Calculated properties

| Formula | Space group | System | Theory | Remark | Result | observed |
|---|---|---|---|---|---|---|
| Sc3VO4Br4 | Fmm2 | at 3 GPa | rVV10 | - | magnetization M 0.17 μB/atom | - |
| ordered Hf0.5Zr0.5O2 | P-4m2, No. 115 | [001]–[110] shear strain: +3% | SCAN0 | - | calculated smallest direct gap 7.186 eV | - |
| Sc2RuNi | Fm-3m, No. 225 | - | DFT-r2SCAN | doubtful: two programs disagree under PBEsol | electron-phonon resistivity at 300 K 5.3 micro-ohm cm | - |
| Ta2TiSiC4 | P3m1, No. 156 | - | DFT-HSE06 | without LO-TO splitting | highest-frequency Γ mode without LO–TO splitting 744 cm-1 | - |
| Nb3WO8 | Pm-3m, No. 221 | +1.6% axial strain in the [111] direction | DFT-PBEsol | without LO-TO splitting | highest-frequency Γ mode without LO–TO splitting 553 cm-1 | - |
| VMoP2 | Imm2, No. 44 | - | DFT-HSE06 | doubtful: it includes the strain energy of another functional's geometry | formation energy from the elements -0.84 eV atom⁻¹ | - |
| KNaTeBr2Cl4 | C2, No. 5 | - | DFT-r2SCAN | - | formation energy from the elements -1.32 eV atom⁻¹ | - |
| La4Ga2N | I4/mmm | - | DFT-PBEsol | - | calculated band-gap energy 0.00 eV | - |
| Mg4CuZn | I422, No. 97 | - | DFT-PBEsol | - | volume 18.4 Å³ per atom | - |
| AlB4P4Sb | Imm2 | - | DFT-HSE06 | doubtful | calculated band-gap energy 0.43 eV | - |
| GaGeBi | R-3m, No. 166 | - | DFT-PBEsol | - | lowest zone-center optical phonon frequency (negative if imaginary) 27.03 cm-1 | - |
| SrNiCuSi | P-6m2 | - | PET-OMat-S (machine-learned potential) | without LO-TO splitting | highest-frequency Γ mode without LO–TO splitting 340 cm-1 | - |
| ordered TlCd0.5Zn0.5F3 | Fm-3m, No. 225 | - | PET-MAD-S 1.6 (machine-learned potential) | - | formation energy from the elements -2.34 eV atom⁻¹ | - |
| CdPbF6 | R-3, No. 148 | -1.5% (0001) biaxial strain | DFT-PBEsol | without LO-TO splitting | highest-frequency Γ mode without LO–TO splitting 520 cm-1 | - |
| Cd2GeO4 | I-42m, No. 121 | - | B1WC | - | calculated band-gap energy 2.89 eV | Cd2GeO4 (Pnma): band gap = 3.15 eV (powder, photoelectrolysis spectra) |
| cubic ZnSe | - | +3% axial strain in the [001] direction | DFT-PBEsol | - | strain energy 3.192 meV/atom; uniaxial tensile stress (negative in compression) 1.579 GPa | - |